IrRh in P-6m2
functional: PET-OMAD-S (machine-learned potential)
atomic volume: 13.8 Å3/atom

W2S3Te in Imm2
functional: r²SCAN+rVV10
atomic volume: 20.3 Å3/atom

In2GaPAs2 in Imm2
functional: optB88-vdW
atomic volume: 26.8 Å3/atom

indium aluminum antimonide (In2Al5Sb7) in No. 119
functional: DFT-r2SCAN
reciprocal of the direction-averaged inverse hole effective mass: 0.173 mₑ

cadmium tin arsenide (CdSnAs2) in No. 115
functional: PET-OMAD-S (machine-learned potential)
formation energy per atom: -0.07 eV per atom
experimental value: CdSnAs2 (I-42d): formation enthalpy -60.7 kJ/mol

InAl5P4As2 in No. 156
functional: DFT-PBEsol
calculated E_g (direct): 1.284 eV

Sn2TiS3Se3 in No. 156, at 2 GPa
functional: BEEF-vdW
atomic volume: 23.3 Å3/atom

Sr2CaPd3Si6 in C2/m
functional: DFT-r2SCAN
theoretical density: 4.798 g cm⁻³
average nearest-neighbor distance: 2.636 Å
lattice constant a: 7.095 Å
unit-cell parameter b: 12.38 Å
c lattice constant: 6.040 Å
β angle of the conventional unit cell: 113.4 °

Be3CdSe2Te2 in C2
functional: WC
remark: doubtful
m_e*: 0.43 mₑ

MgZnO2 in P3m1
functional: DFT-PBEsol
atomic volume: 11.8 Å3/atom

magnesium copper phosphide (Mg2Cu3P) in No. 166, on the lattice of Mg2Cu3As
functional: DFT-PBEsol
density of electronic states g(E) within roughly 0.2 eV on either side of the Fermi level: 0.274 states/eV per atom

calcium lanthanum niobium oxide (Ca2LaNbO6) in No. 12
functional: SevenNet-l3i5+D3(BJ) (machine-learned potential)
atomic volume: 14.3 Å3/atom

Ga2NSb in No. 26, -2.4% uniaxial strain along [100]
functional: optPBE-vdW
density of electronic states g(E) within roughly 0.2 eV on either side of the Fermi level: 0.263 states/eV per atom
elastic strain energy: 2.755 meV/atom
longitudinal stress in uniaxial tension (+) or compression (−): -1.852 GPa

MgPt2In intermetallic in No. 123
functional: DFT-HSE06
bulk elastic modulus: 153 GPa

lead(II) sulfide (PbS) in No. 11
functional: DFT (LDA)
lowest zone-center optical phonon frequency (negative if imaginary): 35.61 cm^-1

cesium rubidium iridium oxide (Cs2RbIrO6) in No. 225
functional: DFT-HSE06
calculated band gap: 1.51 eV

manganese copper fluoride (MnCuF6) in No. 148
functional: DFT-PBEsol
remark: not the ground state
magnetic moment per atom: 0.50 μ_B/atom

SrCuAgSnSSe3 in P1
functional: DFT-PBEsol
atomic volume: 24.3 Å3/atom

Sr4PtAu intermetallic in No. 123
functional: PET-OMat-S (machine-learned potential)
lowest zone-center optical phonon frequency (negative if imaginary): 37.97 cm^-1

strontium indium iodide (SrIn2I4) in No. 12
functional: r²SCAN+rVV10
formation energy per atom: -1.33 eV per atom

strontium hexafluorogermanate (SrGeF6) in No. 225, +1.2% biaxial strain in the (111) plane
functional: DFT-PBEsol
remark: without LO-TO splitting
top zone-centre optical mode: 632 cm^-1

Sr2ZnO2Br2 in No. 12, -1% biaxial strain in the (100) plane
functional: DFT-r2SCAN
longest O–neighbour distance in the first coordination sphere: 1.794 Å
ε_⊥ (normal to the (100) plane): 0.727 %

tungsten hafnium tantalum carbide (WHfTaC3) in No. 44
functional: DFT-PBEsol
formation energy per atom: -0.54 eV per atom

CaAl2Si2-type BaCd2As2 in No. 164
functional: DFT-r2SCAN
lowest zone-center optical phonon frequency (negative if imaginary): 57.24 cm^-1
300 K lattice thermal conductivity (LTC) transverse to the c axis: 3.802 W m-1 K-1
experimental value: thermal conductivity 2.83 W/(m K) (polycrystal, 295 K, laser flash)

ZrNb2N in P4/nmm
functional: PET-OMAD-S (machine-learned potential)
remark: without LO-TO splitting
top zone-centre optical mode: 515 cm^-1

MgHg5Se4Te2 in No. 156, +2% biaxial strain in the (0001) plane, other dimensions held
functional: DFT-r2SCAN
average nearest-neighbor distance: 2.732 Å
minimum distance from Te to its nearest neighbors: 2.822 Å
longest Te–neighbour distance in the first coordination sphere: 2.886 Å

NbW2Mo5 intermetallic in No. 139
functional: HISS
calculated band gap: 0.00 eV

strontium manganese chloride (SrMn2Cl6) in No. 162
functional: BEEF-vdW
calculated band gap: 2.40 eV

tungsten titanium molybdenum telluride (W2TiMoTe8) in No. 187
functional: HISS
remark: doubtful
calculated band gap: 0.24 eV

PtPb3SeTe3 in No. 160
functional: TASK
calculated band gap: 0.00 eV

AgBiOSe in No. 129, -3% biaxial strain in the (110) plane
functional: DFT-HSE06
remark: without LO-TO splitting
top zone-centre optical mode: 438 cm^-1

indium gold antimonide (InAuSb2) in No. 156
functional: BLYP
density of electronic states g(E) within roughly 0.2 eV on either side of the Fermi level: 0.723 states/eV per atom
mean Fermi velocity ⟨v_F⟩: 4.858 10⁵ m/s